Simulation summary

hexagonal ordered Mn2Ga0.5Al0.5C [P-6m2]
functional: DFT-PBE
calculated band gap: 0.00 eV

orthorhombic ordered In0.5Ga0.5Sb0.5As0.5 [Pmm2]
functional: DFT-PBEsol
calculated band gap: 0.00 eV

tetragonal As1 K1 Mg1 [P4/nmm], on the lattice of KMgSb
functional: DFT-PBEsol
calculated band gap: 0.72 eV

hexagonal Hf1 Mo1 S4 [P-6m2], -1.5% biaxial strain in the (0001) plane, other dimensions held
functional: PBE+D3(BJ)
calculated band gap: 0.00 eV

hexagonal ordered W0.75Mo0.25S2 [P-6m2]
functional: HSE06@PBE
calculated band gap: 1.42 eV
experiment: W0.75Mo0.25S2 (alloy, P63/mmc): band gap = 2.27 eV (1 layer, 300 K, scanning tunnelling spectroscopy)

rhombohedral Al4C3, +2% uniaxial strain along [0001]
functional: HSEsol
calculated band gap: 2.09 eV
experiment: unstrained Al4C3 (R-3m): band gap = 3.0 eV (approximate value)

GeAl2O4 [Fd-3m]
functional: rSCAN
calculated band gap: 2.17 eV

scheelite-type CaMoO4
functional: HSE06@PBE
calculated band gap: 5.20 eV
experiment: band gap = 4.76 eV (single crystal, optical absorption edge)

tetragonal In1 N4 Y3 [I4/mmm]
functional: DFT-PBEsol
calculated band gap: 0.81 eV

monoclinic Mn5 O12 Sb1 [C2/m]
functional: PBE+D3(BJ)
calculated band gap: 0.00 eV

cubic GeTe
functional: WC
calculated band gap: 0.20 eV
experiment: GeTe (amorphous): optical gap = 0.5 eV (300 K, photon energy where absorption coefficient is 100 cm-1, optical absorption)

CrW2CN2 [Amm2]
functional: DFT-PBEsol
calculated band gap: 0.00 eV

orthorhombic ordered BaZr0.5Ti0.5O3 [Pmm2], +1% biaxial strain in the (010) plane
functional: DFT-PBE
calculated band gap: 2.35 eV
experiment: unstrained BaZr0.5Ti0.5O3 (alloy, Pm-3m): band gap = 3.3 eV (diffuse reflectance)

trigonal S5 Se1 Sn2 Ti1 [P3m1], +1.5% uniaxial strain along [0001]
functional: HSEsol
remark: doubtful: the step to a band edge, which was taken from another method's bands, may not hold here
calculated band gap: 0.64 eV

orthorhombic C5 Hf1 Ta3 W1 [Imm2], on the lattice of Ta3WVC5
functional: DFT-PBEsol
calculated band gap: 0.00 eV

W3C [Pnma], -2.4% biaxial strain in the (010) plane
functional: DFT-r2SCAN
calculated band gap: 0.00 eV

trigonal Hg3 S2 Te1 [P3m1]
functional: DFT-PBE
calculated band gap: 0.00 eV

monoclinic Mg1 O4 Sn3 [Cm], -1.2% uniaxial strain along [001]
functional: PBE0@PBE
calculated band gap: 2.46 eV

As1 Cd2 I1, 2D sheet
functional: DFT-HSE06
calculated band gap: 0.96 eV

rhombohedral ordered Cd0.6Zn0.4O [R-3m]
functional: DFT-PBEsol
calculated band gap: 0.00 eV
experiment: Cd0.6Zn0.4O (alloy, Fm-3m): optical gap = 3.0 eV (film, Transmission and reflection)

orthorhombic O6 Pb2 Sn1 Ti1 [Pmm2], at 8 GPa
functional: HSEsol
calculated band gap: 3.64 eV

Bi2 Ge1 Te4, 2D sheet
functional: HSE06@PBE
calculated band gap: 0.84 eV

monoclinic As1 Nb6 P5 [C2], +1% uniaxial strain along [100]
functional: DFT-HSE06
calculated band gap: 0.00 eV

monoclinic Pt3 Se8 Ta1 [P2/m], +3.6% biaxial strain in the (100) plane, other dimensions held
functional: WC
calculated band gap: 0.00 eV